Computed values

Calculations on the α-NiS (10-10) surface (space group P63/mmc, hexagonal) (film 6.0 angstroms in thickness) with PBE yield a mean nearest-neighbour (NN) spacing of 2.311 Å, a slab thickness between the outermost nuclei of 4.751 Å and a min. internuclear distance of 2.294 Å.
With PBE+U+D3(BJ), we obtain for the ordered CuIn0.5Al0.5O2 (10-10) surface (space group P-3m1, trigonal) (film 10.8 angstroms in thickness) an ionization potential (IP) of 5.18 eV.
Calculations on the corundum-type Ga2O3 (0001) surface (film 4.5 angstroms in thickness) with HSE06@PBE yield an ionization potential (IP) of 7.33 eV.
Calculations on the Ni2B (101) surface (space group I4/mcm, tetragonal) (film 8.0 angstroms in thickness) with PBEsol yield a workfunction of 4.96 eV.
Calculations on a neutral In monovacancy (VIn) in InGaNAs (space group R3m, rhombohedral) (28-atom cell, chemical potentials of the pure elements) with PBE+D3 (remark: doubtful: it includes the strain energy of another functional's geometry) yield a formation enthalpy of -2.45 eV.
Calculations on the W2MoSi6 (110) surface (space group I4/mmm, tetragonal) (film 9.1 angstroms in thickness) with PBEsol yield a theoretical bandgap of 0.00 eV.
With PET-OMat-S (machine-learned potential), we obtain for Ti-site Nb (NbTi) in a sheet of Ti3SnS8 (site fraction 1/9) a substitution energy of 0.82 eV.
With LDA, we obtain for a sheet of Ge5SiAsP5 a theoretical widest DOS gap near the Fermi level EF of 1.431 eV and a theoretical highest occupied to lowest unoccupied eigenvalue gap of 1.431 eV.
Calculations on the PbSbAsO6 (11-20) surface (space group P312, trigonal) (film 7.8 angstroms in thickness) with PBE yield an E_vac − E_CBM of 4.74 eV.
With PW91, we obtain for the Heusler FeCo2In (110) surface (film 8.3 angstroms in thickness) a total magnetic moment per atom of 1.34 μB per atom.
Calculations on the BaPtSi3 (100) surface (space group I4mm, tetragonal) (film 8.8 angstroms in thickness) with PBEsol yield a specific surface energy of 0.97 J m⁻².
With PBE, we obtain for MgSnSiO5 (space group Amm2, orthorhombic) an enthalpy of formation of -2.12 eV atom⁻¹.
With PBEsol+D3, we obtain for Sn5PbC2Ge4 (space group C2, monoclinic) a density of electronic states g(E) within roughly 0.4 eV on either side of the Fermi level of 0.199 states/eV per atom.
With PET-OMat-S (machine-learned potential), we obtain for ZnSnSb2 (space group I-42d, tetragonal) a V/N of 32.8 Å³ per atom.
Calculations on the neutral H interstitial (H_i) in wurtzite BP (72 atoms/cell) with r2SCAN0 yield a theoretical widest DOS gap near the Fermi level EF of 1.328 eV, a theoretical highest occupied to lowest unoccupied eigenvalue gap of 1.328 eV and a highest spin magnetic moment among all atomic sites of 0.203 μ_B. As measured, undoped BP (F-43m) has a band gap of 2.0 eV (298 K).
With PBEsol, we obtain for the tetragonal LaOCl (100) surface (film 6.1 angstroms in thickness) a specific surface energy of 0.80 J m⁻².
Calculations on Li-site Ag (AgLi) (next to 2 Fe, 4 Li and 4 N) in Li3FeN2 (space group C2/c, monoclinic) (site fraction 1/12) with PBE yield an a-axis length of 6.886 Å, a b lattice parameter of 9.686 Å, a lattice parameter c of 4.733 Å, a mean dopant–neighbour distance over the 10 closest atoms of 2.408 Å and a lattice volume change on a per-atom basis of 6.494 %.
Calculations on the HfZrCN (110) surface (space group P4/mmm, tetragonal) (film 6.9 angstroms in thickness) with SevenNet-0 (machine-learned potential) yield a specific surface energy of 1.46 J m⁻².
Calculations on Sc3InGa2N6 (space group R3, rhombohedral) with r2SCAN+D3(BJ) yield a longitudinal sound velocity vl (polycrystalline) of 6.896 km s⁻¹, a transverse elastic wave velocity in the polycrystal of 3.444 km s⁻¹ and a θD^el of 485.2 K.
Calculations on a film with its surfaces parallel to the (11-20) planes of TaN (t ≈ 7 Å, outermost Ta atoms replaced with Nb) with PBE yield a workfunction of 3.59 eV.
With LDA, we obtain for bcc Fe (remark: doubtful: the pseudopotential, basis or grid may have caused an error) a degree of spin polarisation around EF of 16.49 % and a highest spin magnetic moment among all atomic sites of 2.302 μ_B. Measurements on Fe (Im-3m) find an ordered moment of 2.2 μB (bcc, for Fe, 0 K, neutron diffraction).
With HSE06, we obtain for the ThOS (100) surface (space group P4/nmm, tetragonal) (film 5.9 angstroms in thickness) a theoretical bandgap of 3.51 eV. In experiments on ThOS (P4/nmm), the optical gap is 2.22 eV (at an unstated temperature, by optical absorption, on a single crystal).
With RPBE, we obtain for the wurtzite AlSb (11-20) surface (space group P63mc, hexagonal) (film 8.7 angstroms in thickness) an E_vac − E_CBM of 3.66 eV. When AlSb (cubic, F-43m) is measured, the electron affinity is 3.6 eV.
Calculations on AlBN2 (space group P3m1, trigonal) with PBE yield a V/N of 8.4 Å³ per atom.
Calculations on mikasaite (Fe2S3O12) with PBE yield a highest spin magnetic moment among all atomic sites of 4.040 μ_B. As measured, Fe2S3O12 (monoclinic, P21/c) has an ordered moment of 4.52 μB (for Fe, 4.2 K, both Fe sites constrained equal, powder neutron diffraction).
With PBE+D3(BJ), we obtain for CuInP2Se6 (space group P-31c, trigonal) an a-axis length of 6.356 Å, a lattice parameter c of 12.97 Å, a density of 5.225 g/cm³, a mean nearest-neighbour (NN) spacing of 2.315 Å and a mean interlayer distance of 6.487 Å. Experiment gives it a = 6.392 Å (trigonal).
With PBEsol, we obtain for a neutral O vacancy (site 2 of 4) in MgZn2O3 (space group C2/m) (24-atom cell, from the pure elements) a formation enthalpy of 4.76 eV.
Calculations on the NbP (110) surface (space group I41md, tetragonal) (film 3.5 angstroms in thickness) with MACE-MPA-0 (machine-learned potential) yield a specific surface energy of 1.80 J m⁻².
Calculations on N-site C (CN) in ordered In0.5Al0.5N (space group R-3m, rhombohedral) (site fraction 1/14) with PBE yield an a-axis length of 3.115 Å, a lattice parameter c of 15.45 Å, a mean dopant–neighbour distance over the 6 closest atoms of 2.217 Å and a lattice volume change on a per-atom basis of 0.968 %.
With r2SCAN+D3(BJ), we obtain for F substituting for O (next to 1 Hf and 2 Ti) in Hf3Ti3N4O6 (space group Amm2) (1 in 18) (remark: doubtful: it includes the strain energy of another functional's geometry) a substitution energy of 0.11 eV.
Calculations on Sb-site Sn (SnSb) in Al3As2Sb (space group P3m1, trigonal) (site fraction 1/4) with RPBE (remark: doubtful: it includes the strain energy of another functional's geometry) yield a substitution energy of 1.11 eV.
With HSE06@PBE, we obtain for a sheet of InGaSeTe (space group R3m) (2 layers) (remark: doubtful) an E_vac − E_CBM of 4.24 eV.